Computed values

PbBr2 (R-3m), nanosheet, N = 2 layers / LDA (VWN) / computed minimum direct energy gap: 2.592 eV; vs lab value: bulk PbBr2 (Pnma): band gap 4.1 eV (8 K, two-photon excitation spectroscopy)
gaspéite (NiCO3), neutral v(Ni), 40 atoms per supercell, pure elements as reference / DFT (PBEsol) (remark: doubtful) / formation energy: 2.10 eV
L12 Sn3La, (111) face, slab thickness = 13.7 Å / DFT-LDA (remark: doubtful: it includes the strain energy of another functional's geometry) / surface energy: 0.72 J/m2
MoN (P3m1) / DFT (PBEsol) / unit-cell parameter a: 2.846 Å / cell length c: 2.827 Å
Al6AsP3Sb2 (C2) / DFT (PBEsol) (remark: doubtful) / static ε_r: 12.0
HfSSe (P3m1), nanosheet, N = 3 layers / r2SCAN meta-GGA (remark: doubtful) / ionization potential (IP): 5.96 eV
GeSb2S4 (R3m), Mg(Sb) (site 1 of 2), 1 of 8 replaced / rVV10 / unit-cell parameter a: 3.887 Å / cell length c: 38.29 Å / average of the 6 shortest interatomic distances from the doping site: 2.684 Å / atomic volume change ΔΩ/Ω_0: -1.732 %
AlZrHf2 (Pmm2) / r2SCAN+rVV10 / computed electronic band gap: 0.00 eV
In2Sr4PN (Amm2) / PET-OMat-S (machine-learned potential) / formation energy from the elements: -0.59 eV atom⁻¹
ordered In0.5Ga0.5N (I-42d), (110) face, slab thickness = 3.4 Å / DFT (PBE) / computed minimum direct energy gap: 1.714 eV; vs lab value: In0.5Ga0.5N (alloy, wurtzite, P63mc): band gap 1.75 eV (film, 295 K, optical absorption)
MoGeSi (I4mm), (110) surface, 9.3 Å film / DFT (PBEsol) / electronic DOS in a window of about ±0.2 eV centered on the Fermi energy: 0.564 states/eV per atom
BeLiAs, (100) thin film, thickness ≈ 9 Å, indices referred to the ordered cell / HSE06@PBE / computed minimum direct energy gap: 2.030 eV
CaPbH4 (Pmn2_1) / r2SCAN meta-GGA / formation energy from the elements: -0.10 eV atom⁻¹
MoSiO4 (Cmmm), F substituting for O (next to 1 Si), 25% F / rSCAN / electronic DOS in a window of about ±0.4 eV centered on the Fermi energy: 0.380 states/eV per atom
Ca5Ba2 (C2/m) / DFT (PBEsol) / closest atom–atom distance: 3.781 Å
HfTiSi2O8 (I-4m2) / WC / formation energy from the elements: -3.22 eV atom⁻¹
NbTaV4Ti2Si8 (Amm2) / PET-MAD-S 1.6 (machine-learned potential) (remark: doubtful: it relaxed to a cell whose proportions differ from the given one's by over 8%) / θ_D from the mean sound velocity: 509.9 K
VSe2 (P-3m1), nanosheet, N = 4 layers / r2SCAN meta-GGA (remark: not the ground state) / total magnetic moment per atom: 0.34 μB/atom
Cs2Te (Pnma) / PBE0@PBE / computed electronic band gap: 3.37 eV; vs lab value: band gap 3.3 eV
NiCoSi2 (Pmn2_1) / DFT (PBE) / formation energy from the elements: -0.53 eV atom⁻¹
WGeSi (Fmm2) / MACE-MPA-0 (machine-learned potential) / K_0: 227 GPa
Pb6S5Se (C2/m), (100) face, slab thickness = 6.4 Å / LAK / CBM depth below vacuum: 4.21 eV
AlGa2Sb3 (P3m1), neutral v(Ga) (site 1 of 2), 24 atoms per supercell, pure elements as reference / DFT (PBEsol) (remark: doubtful: it includes the strain energy of another functional's geometry) / formation energy: 2.30 eV
dhcp Al, (0001) face, slab thickness = 7.1 Å / DFT-LDA (remark: doubtful: it includes the strain energy of another functional's geometry) / surface energy: 0.95 J/m2; vs lab value: Al (Fm-3m): mean surface energy 1.14 J/m² (in ultra high vacuum or helium)
In6Au4Rb (P-6m2), neutral Au(In) (4-fold site), 33-atom simulation cell / r2SCAN meta-GGA / average outward breathing displacement of the defect's nearest neighbours: 0.063 Å / largest atomic shift in the host crystal: 0.124 Å
corundum-type In2O3, Zn(In), 1 of 12 replaced / PBEsol0 (remark: doubtful: the k-mesh, or the interpolation on it, may be too coarse) / computed largest E_g near the Fermi energy: 2.072 eV; vs lab value: undoped In2O3 (corundum type, R-3c): band gap 3.0 eV (approximate)
ordered Ga0.4Al0.6As (I-4m2), (100) face, slab thickness = 6.1 Å / PBE+D3(BJ) / ionization potential (IP): 5.16 eV
Ge3N4, (0001) thin film, thickness t ≈ 8 Å / r2SCAN meta-GGA / computed electronic band gap: 1.03 eV
NbTa2Ge4Si2 (C222) / r2SCAN meta-GGA / average volume per atom: 15.5 Å³/atom
Al2Ni (P-3m1), (11-20) face, slab thickness = 4.2 Å / DFT (PBEsol) / computed electronic band gap: 0.00 eV
GeO2 (P1) / r2SCAN+D3(BJ)-ATM / ⟨ε_∞⟩: 2.281 / long-wavelength refractive index n_∞ averaged over polarisation directions: 1.510; vs lab value: GeO2 (P42/mnm): electronic permittivity 4.4 (along c); GeO2 (quartz, P3121): refractive index 1.735
Mo2W2Ta (C2/m) / PET-OMat-S (machine-learned potential) / lowest optical phonon frequency at Γ (imaginary shown as negative): 125.2 cm⁻¹